Formula; Symmetry; Case; Theory; Remark; Result; experimental value
SnSSe; P63mc, no. 186; free-standing 2D crystal, 1-layer-thick film; PET-MAD-S 1.6+D3(BJ) (machine-learned potential); -; cleavage energy 0.30 J m-2; -
Sr2CoMnO5; P4/mmm, no. 123; -; WC; doubtful; "density of states within about 0.4 eV of the Fermi energy 0.488 states/eV per atom; spin polarisation in the vicinity of the Fermi level -59.93 %"; -
Ba2LaCu2TlO7; Pmm2, no. 25; neutral vacancy on the Cu sublattice, 26-atom supercell, elemental reference states; GGA-PBEsol; -; E_f 1.70 eV; -
Al2In2P3As; Amm2; -; revTPSS; -; V/N 23.6 Å³/atom; -
1T-hafnium disulphide; -; free-standing 2D crystal, layer count 3; rev-vdW-DF2; -; VBM depth below vacuum 6.53 eV; -
(010)-oriented YGaAl2N4 surface; C2/m, no. 12; 6.1 Å thin film; r²SCAN; doubtful: the cells may differ in a second way, such as a distortion that only some of them made, so their differences needn't come from the stated change; VBM depth below vacuum 3.81 eV; -
(11-20)-oriented InGaPAs surface; P3m1, no. 156; 6.1 Å thin film; PET-MAD-S 1.6+D3(BJ) (machine-learned potential); -; E_surf 0.71 J m-2; -
SbNbN2Cl2; R3m, no. 160; free-standing 2D crystal, 1-layer-thick film; PBE+D3(BJ); -; calculated band-gap energy 0.00 eV; -
CdZnAsI; R3m; -; GGA-PBE; -; calculated band-gap energy 0.00 eV; -
GaAlBi2; P1, no. 1; substitutional As impurity at the Bi site (site 6 of 6), site fraction 1/12; GGA-PBE; -; "a-axis length 4.506 Å; b lattice parameter 7.403 Å; lattice parameter c 11.90 Å; ⟨d⟩ from the doped site to its 4 NNs 2.565 Å; lattice volume change on a per-atom basis -2.873 %"; -
(110)-oriented NiAg2Al5 surface; Pmm2, no. 25; 7.0 Å thin film; GGA-PBEsol; -; calculated band-gap energy 0.00 eV; -
TaNb3Se8; P3m1, no. 156; neutral Ta interstitial, supercell size: 36 atoms; PBE+D3(BJ); -; maximum change in position of a host atom 0.175 Å; -
Na2Se2S; Cmc21, no. 36; -; LDA; doubtful; electron effective mass 0.32 m₀; -
WMo2VSe8; P-6m2, no. 187; neutral vacancy on the Mo sublattice, supercell size: 36 atoms; PBE+D3(BJ); -; "mean outward relaxation of the nearest neighbours around the defect -0.032 Å; maximum change in position of a host atom 0.053 Å"; -
SnSi3; R-3m, no. 166; substitutional In impurity at the Sn site, site fraction 1/8; PET-OMAD-S (machine-learned potential); -; substitutional energy 0.43 eV; -
Sr2FeO4; -; thin film exposing the (001) face, with a thickness of about 12 Å, orientation given in the ordered crystal's own axes; GGA-PBEsol; -; magnetic moment 0.48 μB/atom; -
Cs3HF2; Immm, no. 71; -; PBEsol+D3(BJ); -; calculated lowest direct band-gap energy E_dir 3.334 eV; -
(11-20)-oriented Al4P2AsSb surface; R3m, no. 160; 4.0 Å thin film; revPBE+D3(BJ); -; VBM depth below vacuum 5.58 eV; -
GaSbSTe2; Imm2; -; GGA-PBEsol; -; density of states within about 0.4 eV of the Fermi energy 0.352 states/eV per atom; -
NaLiCr2F8; Immm, no. 71; substitutional Co impurity at the Cr site, site fraction 1/6; HSE; -; "calculated ε(lowest unoccupied) − ε(highest occupied) 1.580 eV; cell spin magnetic moment 19 μB; largest local spin magnetic moment μ_spin 3.167 μB"; -
In2AsP; P3m1, no. 156; -; GGA-PBEsol; -; V/N 26.6 Å³/atom; -
cadmium antimonide (CdSb); Pbca, no. 61; -; GGA-PBE; -; "a-axis length 6.596 Å; b lattice parameter 8.412 Å; lattice parameter c 8.717 Å; mass per unit volume 6.432 g/cc; average nearest-neighbor distance 2.854 Å; closest atom–atom distance 2.854 Å"; a = 6.47 Å (300 K, on the paper's own axes), density = 6.92 g/cm³ (orthorhombic)
(110)-oriented bcc iron surface; -; 13.8 Å thin film; GGA-PBE; -; magnetic moment 2.31 μB/atom; -
GeSiO4; P-421m, no. 113; -; PBE0@PBE; -; calculated band-gap energy 5.72 eV; -
(0001)-oriented Cu3Sn surface; P63/mmc, no. 194; 6.5 Å thin film; PBE+D3; -; density of states within about 0.2 eV of the Fermi energy 0.413 states/eV per atom; -
(010)-oriented Ge4SSeTe2 surface; Cm, no. 8; 4.0 Å thin film; GGA-PBE; -; VBM depth below vacuum 4.49 eV; -
WMoS4; Pm, no. 6; free-standing 2D crystal, 1-layer-thick film; r2SCAN+rVV10; -; VBM depth below vacuum 6.01 eV; -
LaYPt4Si4; Cmmm, no. 65; -; GGA-PBEsol; -; "a-axis length 6.027 Å; b lattice parameter 9.832 Å; lattice parameter c 6.019 Å"; -
Ga3NP2; P3m1, no. 156; substitutional As impurity at the N site, site fraction 1/4; LDA; -; calculated ε(lowest unoccupied) − ε(highest occupied) 0.000 eV; -
MnBi2Te4; R-3m, no. 166; -; r2SCAN+rVV10; -; largest local spin magnetic moment μ_spin 4.343 μB; ordered moment = 4.04 μB (for Mn, 10 K, neutron powder diffraction)
Ti3Nb3Al2C4; P-3m1; neutral Ti-on-Al antisite, 48-atom cell; GGA-PBE; -; "mean outward relaxation of the nearest neighbours around the defect 0.012 Å; maximum change in position of a host atom 0.034 Å"; -
W2MoS5Se; Cm, no. 8; -; PET-OMat-S+D3(BJ) (machine-learned potential); -; ΔEf -0.91 eV per atom; -